PBE0-1/3 run on barium aluminum tantalate in P4/mmm, no. 123 finished: calculated energy band gap = 3.64 eV
HSE06 run on ordered Si0.5Sn0.5 in P63mc, no. 186, -1% (0001) biaxial strain finished: calculated energy band gap = 0.98 eV
HSE06 run on NbTiMo4 in P3m1, no. 156 finished: calculated energy band gap = 0.00 eV
LDA run on InCl in Cmcm, +1.5% biaxial strain in the (001) plane, other dimensions held finished: calculated energy band gap = 0.61 eV
CAM-B3LYP run on AgGaSSe in I212121, on the lattice of AgInSSe finished: calculated energy band gap = 3.92 eV [observed: AgGaSSe (alloy, I-42d): band gap 2.33 eV (nanostructure, UV-vis absorption edge extrapolation)]
HSE06 run on Ba2V2Se2OF2 in I4/mmm, no. 139 (remark: not the ground state) finished: calculated energy band gap = 1.62 eV
HISS run on Al5PBi2Sb2 in R3m, no. 160, +0.8% (0001) biaxial strain finished: calculated energy band gap = 0.76 eV
revM11 run on KNaTl2I4 in P2/m, +3% uniaxial strain along [100] finished: calculated energy band gap = 7.65 eV
r2SCAN run on BaLa in P-3m1, no. 164 finished: calculated energy band gap = 0.00 eV
revPBE0+SOC run on ordered Cd0.2Zn0.8Te in R3m, no. 160 finished: calculated energy band gap = 2.33 eV
r2SCAN50 run on Ga3AlP2As2 in P3m1, +1.6% uniaxial strain along [1-100] finished: calculated energy band gap = 3.95 eV
r2SCAN run on InB2As3 in I-4m2, no. 119 finished: calculated energy band gap = 0.28 eV
r2SCAN-L run on NbPt2 in I4/mmm, no. 139 finished: calculated energy band gap = 0.00 eV
HSE12 run on titanium ditelluride in R-3m, no. 166 finished: calculated energy band gap = 0.00 eV [observed: TiTe2 (P-3m1): band gap 0 eV (metallic, no gap)]
M11 run on BaCaCdP2 in Cmc21, no. 36 finished: calculated energy band gap = 6.03 eV
HSE06 run on ZrPdSn in P63/mmc, no. 194 finished: calculated energy band gap = 0.00 eV
LDA run on scandium(III) selenide in Pnma, no. 62 (remark: doubtful: the gap is so narrow that the bands may be crossed or inverted) finished: calculated energy band gap = 0.14 eV [observed: Sc2Se3 (Fddd): band gap 2.13 eV]
HSE06 run on SrAg2PbCl6 in R-3 finished: calculated energy band gap = 4.57 eV
HSE06 run on HfPt2Se4Te2 in P-3m1, no. 164, in the TiPt2Se4Te2 lattice finished: calculated energy band gap = 0.00 eV
HSE06 run on NbTi5C6 in P-3m1, no. 164, uniaxial strain ∥ [0001]: +3% finished: calculated energy band gap = 0.00 eV
N12-SX run on ordered ScSi0.5Ge0.5 in Amm2, no. 38, under +1.12% shear between [010] and [001] finished: calculated energy band gap = 0.00 eV
HISS run on Hf2GaN in P63/mmc, +1.5% uniaxial strain along [1-100] finished: calculated energy band gap = 0.00 eV
GW (G0W0 from r2SCAN) run on tetragonal SZO in I4/mcm, no. 140 finished: calculated energy band gap = 5.49 eV
HSE06 run on Ba2LaRuO6 in R-3, -1% uniaxial strain along [11-20] (remark: not the ground state) finished: calculated energy band gap = 2.21 eV
HSE06 run on Cs2Mg2PBi in P4mm finished: calculated energy band gap = 1.35 eV
HSE06 run on Be2Zn4S2Te3Se in C2, no. 5 finished: calculated energy band gap = 2.32 eV
HSE06+D3(BJ) run on ZrPt2S3Se3 in Cm, no. 8 finished: calculated energy band gap = 1.14 eV
HSE06 run on Mo2PtAu in Cmmm, no. 65, in the Nb2PtAu lattice finished: calculated energy band gap = 0.00 eV
DD-r2SCANH run on CdZn5SSe5 in Pm, no. 6 finished: calculated energy band gap = 2.68 eV
HSE12s+SOC run on CaPt3Cu2 in P6/mmm, no. 191 finished: calculated energy band gap = 0.00 eV
HSE06 run on Sr2Au3Pb in R-3m, no. 166, in the Sr2Au3Ge lattice finished: calculated energy band gap = 0.00 eV
evGW0@r2SCAN run on aluminum niobate in P2/c, no. 13, (100) plane strained biaxially by +2%, remaining dimensions unchanged finished: calculated energy band gap = 5.12 eV